Simulation summary

LuCuSSe (space group I4$_{1}$md, No. 109) | r²SCAN | theoretical minimum vertical band gap: 1.855 eV
ordered W$_{0.5}$Mo$_{0.5}$Te$_{2}$ (space group P$\bar{6}$m2, No. 187) | GW (G₀W₀@PBE) | theoretical minimum vertical band gap: 1.259 eV
C (space group Fd$\bar{3}$m, No. 227), -0.75% biaxial strain parallel to (111) | PBE+D4 | theoretical minimum vertical band gap: 5.574 eV; vs experiment: unstrained C (Fd-3m): smallest direct gap = 7.3 eV (ultraviolet reflectance with Kramers-Kronig analysis)
ZrPtS$_{4}$ (space group P2/m, No. 10), -3% (100) biaxial strain, out-of-plane dimension fixed | HSE06@PBE | theoretical minimum vertical band gap: 1.454 eV